rhombohedral Sb [R-3m]
functional: PBE
remark: doubtful
unit-cell edge length c: 11.54 Å
expt.: a = 4.307, c = 11.273 Å (trigonal)

Ti4NiP [P4/mcc], -0.75% biaxial strain parallel to (100)
functional: PBEsol
unit-cell edge length c: 4.849 Å
mass density: 5.471 g/cm3
mean nearest-neighbor separation: 2.500 Å
shortest bond length from Ni to its first coordination sphere: 2.424 Å
longest Ni–X distance (X = first-shell neighbor): 2.555 Å

CoTa2O6 [P42/mnm], under uniaxial strain of +0.75% in the [100] direction
functional: PBEsol
unit-cell edge length c: 8.990 Å
mass density: 8.424 g/cm3
mean nearest-neighbor separation: 1.990 Å
shortest bond length from O to its first coordination sphere: 1.972 Å
longest O–X distance (X = first-shell neighbor): 2.078 Å
average transverse strain: -0.288 %
expt.: unstrained CoTa2O6 (P42/mnm): a = 4.734, c = 9.171 Å (300 K, powder X-ray diffraction)

TaMoC2 [R-3m], +2.4% biaxial strain parallel to (10-10)
functional: PBEsol
unit-cell edge length c: 15.51 Å
mass density: 11.48 g/cm3
mean nearest-neighbor separation: 2.197 Å
shortest bond length from Ta to its first coordination sphere: 2.197 Å
longest Ta–X distance (X = first-shell neighbor): 2.228 Å
lattice strain Δd/d0 of the (10-10) planes: -1.679 %

Ba3ZrTi2O9 [P4mm], under uniaxial strain of +2.4% in the [100] direction
functional: PBEsol
unit-cell edge length c: 12.04 Å
mass density: 6.120 g/cm3
mean nearest-neighbor separation: 2.150 Å
shortest bond length from Ti to its first coordination sphere: 1.884 Å
longest Ti–X distance (X = first-shell neighbor): 2.076 Å
average transverse strain: -0.628 %

Ta2V3CN4 [P3m1], -2.4% biaxial strain parallel to (10-10)
functional: PBE
unit-cell edge length c: 13.41 Å
mass density: 10.26 g/cm3
mean nearest-neighbor separation: 2.087 Å
shortest bond length from V to its first coordination sphere: 2.052 Å
longest V–X distance (X = first-shell neighbor): 2.133 Å
lattice strain Δd/d0 of the (10-10) planes: 1.403 %

Y2Sc2InN5 [R3m], -4.5% biaxial strain in the (11-20) plane
functional: PBE
unit-cell edge length c: 38.65 Å
mass density: 6.111 g/cm3
mean nearest-neighbor separation: 2.236 Å
shortest bond length from Sc to its first coordination sphere: 2.183 Å
longest Sc–X distance (X = first-shell neighbor): 2.340 Å
lattice strain Δd/d0 of the (11-20) planes: 2.933 %

NiCu5Al2 [R-3m], -3% biaxial strain parallel to (11-20)
functional: PBEsol
unit-cell edge length c: 19.32 Å
mass density: 7.862 g/cm3
mean nearest-neighbor separation: 2.396 Å
shortest bond length from Ni to its first coordination sphere: 2.415 Å
longest Ni–X distance (X = first-shell neighbor): 2.498 Å
lattice strain Δd/d0 of the (11-20) planes: 2.091 %

CoCuAl2 [R3m], +1% biaxial strain parallel to (10-10)
functional: PBE
unit-cell edge length c: 24.94 Å
mass density: 5.394 g/cm3
mean nearest-neighbor separation: 2.509 Å
shortest bond length from Al to its first coordination sphere: 2.448 Å
longest Al–X distance (X = first-shell neighbor): 2.876 Å
lattice strain Δd/d0 of the (10-10) planes: -1.046 %

WMoO6 [P21], -1.5% uniaxial strain along [010]
functional: PBEsol
remark: doubtful
unit-cell edge length c: 7.559 Å
shortest bond length from W to its first coordination sphere: 1.769 Å
longest W–X distance (X = first-shell neighbor): 2.135 Å

HfZrN2 [P4/mmm], +2% uniaxial strain along [100]
functional: r2SCAN
unit-cell edge length c: 4.542 Å
mass density: 10.41 g/cm3
mean nearest-neighbor separation: 2.271 Å
shortest bond length from Hf to its first coordination sphere: 2.271 Å
longest Hf–X distance (X = first-shell neighbor): 2.287 Å
average transverse strain: -0.555 %

Mg2TiSiO6 [R3], under uniaxial strain of +2.4% in the [11-20] direction
functional: PBEsol
unit-cell edge length c: 13.02 Å
mass density: 3.897 g/cm3
mean nearest-neighbor separation: 1.856 Å
shortest bond length from Si to its first coordination sphere: 1.751 Å
longest Si–X distance (X = first-shell neighbor): 1.918 Å
average transverse strain: -0.599 %

In2GaAlP4 [I-4], +2% biaxial strain parallel to (100)
functional: PBEsol
unit-cell edge length c: 11.50 Å
mass density: 4.053 g/cm3
mean nearest-neighbor separation: 2.424 Å
shortest bond length from Ga to its first coordination sphere: 2.379 Å
longest Ga–X distance (X = first-shell neighbor): 2.381 Å
lattice strain Δd/d0 of the (100) planes: -2.112 %

PbSnBi2 [R3m], external pressure of 4 GPa
functional: LDA
remark: doubtful
unit-cell edge length c: 23.50 Å

BaSr2Ru3O9 [P4/mmm], -3% uniaxial strain along [100]
functional: PBE
unit-cell edge length c: 12.09 Å
mass density: 6.681 g/cm3
mean nearest-neighbor separation: 2.131 Å
shortest bond length from Ba to its first coordination sphere: 2.795 Å

calcite-type InBO3 [R-3c], -1.5% biaxial strain in the (10-10) plane
functional: r2SCAN
unit-cell edge length c: 15.28 Å
mass density: 5.571 g/cm3
mean nearest-neighbor separation: 1.530 Å
shortest bond length from O to its first coordination sphere: 1.374 Å
longest O–X distance (X = first-shell neighbor): 1.377 Å
lattice strain Δd/d0 of the (10-10) planes: 1.268 %
expt.: unstrained InBO3 (R-3c): a = 4.822, c = 15.438 Å (296 K, diffraction)

CuCrTe2 [P-4m2], -1% uniaxial strain along [100]
functional: PBEsol
unit-cell edge length c: 5.882 Å
mass density: 5.922 g/cm3
mean nearest-neighbor separation: 2.552 Å
shortest bond length from Cr to its first coordination sphere: 2.592 Å
longest Cr–X distance (X = first-shell neighbor): 2.592 Å
average transverse strain: 0.412 %

Sn2GeSiO8 [I-4], +1.6% biaxial strain parallel to (110)
functional: PBEsol
unit-cell edge length c: 10.87 Å
mass density: 6.291 g/cm3
mean nearest-neighbor separation: 1.785 Å
shortest bond length from Sn to its first coordination sphere: 2.052 Å
longest Sn–X distance (X = first-shell neighbor): 2.312 Å
lattice strain Δd/d0 of the (110) planes: -1.514 %

BN [P63/mmc], +2% biaxial strain in the (0001) plane
functional: rVV10
remark: doubtful
unit-cell edge length c: 6.711 Å
expt.: unstrained BN (hexagonal, P63/mmc): a = 2.5, c = 6.65 Å

Ti2TaNi2Al11 [P4mm], +3% biaxial strain in the (100) plane
functional: PBE
unit-cell edge length c: 16.34 Å
mass density: 4.580 g/cm3
mean nearest-neighbor separation: 2.714 Å
shortest bond length from Ni to its first coordination sphere: 2.543 Å
longest Ni–X distance (X = first-shell neighbor): 3.002 Å
lattice strain Δd/d0 of the (100) planes: -2.164 %

ZrTiO4 [I41/amd], +0.5% biaxial strain parallel to (100)
functional: PBE
unit-cell edge length c: 6.461 Å
mass density: 4.447 g/cm3
mean nearest-neighbor separation: 1.866 Å
shortest bond length from Ti to its first coordination sphere: 1.813 Å
longest Ti–X distance (X = first-shell neighbor): 1.817 Å
lattice strain Δd/d0 of the (100) planes: -0.393 %
expt.: unstrained ZrTiO4 (orthorhombic, Pbcn): density = 5.15 g/cm³ (theoretical density from unit cell)

CuZnCr4O8 [I-4m2], +3.6% biaxial strain parallel to (100)
functional: PBEsol
unit-cell edge length c: 8.314 Å
mass density: 5.332 g/cm3
mean nearest-neighbor separation: 1.972 Å
shortest bond length from Zn to its first coordination sphere: 1.969 Å
longest Zn–X distance (X = first-shell neighbor): 1.999 Å

γ-Nb4N3, +2% biaxial strain parallel to (100)
functional: PBEsol
unit-cell edge length c: 8.757 Å
mass density: 8.137 g/cm3
mean nearest-neighbor separation: 2.169 Å
shortest bond length from Nb to its first coordination sphere: 2.166 Å
longest Nb–X distance (X = first-shell neighbor): 2.225 Å
lattice strain Δd/d0 of the (100) planes: -0.693 %
expt.: unstrained Nb4N3 (γ, I4/mmm): a = 4.386, c = 8.683 Å; unstrained NbN0.75 (alloy, tetragonal, I4/mmm): density = 8.32 g/cm³ (300 K, 42.9 at.% N)

ErNbC2 [R-3m]
functional: PBEsol
remark: doubtful
unit-cell edge length c: 16.44 Å

MoSiC2 [P63mc], +1% biaxial strain parallel to (10-10)
functional: PBEsol
unit-cell edge length c: 11.23 Å
mass density: 5.278 g/cm3
mean nearest-neighbor separation: 1.931 Å
shortest bond length from Si to its first coordination sphere: 1.872 Å
longest Si–X distance (X = first-shell neighbor): 1.962 Å
lattice strain Δd/d0 of the (10-10) planes: -0.692 %

GeSi3 [P3m1], +1% biaxial strain parallel to (10-10)
functional: PBE
unit-cell edge length c: 6.510 Å
mass density: 3.016 g/cm3
mean nearest-neighbor separation: 2.396 Å
shortest bond length from Si to its first coordination sphere: 2.387 Å
longest Si–X distance (X = first-shell neighbor): 2.462 Å
lattice strain Δd/d0 of the (10-10) planes: -0.423 %

Fe6CoPdNi2 [P4mm], under uniaxial strain of +3% in the [100] direction
functional: PBEsol
unit-cell edge length c: 15.84 Å
mass density: 8.908 g/cm3
mean nearest-neighbor separation: 2.457 Å
shortest bond length from Co to its first coordination sphere: 2.406 Å
longest Co–X distance (X = first-shell neighbor): 2.719 Å
average transverse strain: -1.054 %

Fe5NiO8 [R-3m], +0.75% biaxial strain parallel to (10-10)
functional: PBE
remark: not the ground state; doubtful
unit-cell edge length c: 14.52 Å

InGaSb2 [P3m1], -2.4% biaxial strain parallel to (10-10)
functional: PBEsol
unit-cell edge length c: 7.178 Å
mass density: 5.799 g/cm3
mean nearest-neighbor separation: 2.666 Å
shortest bond length from Sb to its first coordination sphere: 2.621 Å
longest Sb–X distance (X = first-shell neighbor): 2.780 Å
lattice strain Δd/d0 of the (10-10) planes: 1.903 %

Li5VP2O9 [I4/mcm], +1% biaxial strain parallel to (100)
functional: PBE
unit-cell edge length c: 7.962 Å
mass density: 2.801 g/cm3
mean nearest-neighbor separation: 1.724 Å
shortest bond length from P to its first coordination sphere: 1.548 Å
longest P–X distance (X = first-shell neighbor): 1.568 Å
lattice strain Δd/d0 of the (100) planes: -0.608 %

MnBi2Te4 [R-3m], under uniaxial strain of -3% in the [11-20] direction
functional: PBE+D3(BJ)
unit-cell edge length c: 40.81 Å
mass density: 7.743 g/cm3
mean nearest-neighbor separation: 2.954 Å
shortest bond length from Te to its first coordination sphere: 2.858 Å
longest Te–X distance (X = first-shell neighbor): 3.046 Å
average transverse strain: 0.955 %
expt.: unstrained MnBi2Te4 (R-3m): a = 4.334, c = 40.91 Å (diffraction)

8H-SiC, +3% biaxial strain parallel to (10-10)
functional: PBEsol
unit-cell edge length c: 20.75 Å
mass density: 3.061 g/cm3
mean nearest-neighbor separation: 1.896 Å
shortest bond length from Si to its first coordination sphere: 1.896 Å
longest Si–X distance (X = first-shell neighbor): 1.944 Å
lattice strain Δd/d0 of the (10-10) planes: -0.955 %
expt.: unstrained SiC (8H, P63mc): a = 3.078, c = 20.108 Å; unstrained SiC (α (hexagonal), P63mc): density = 3.217 g/cm³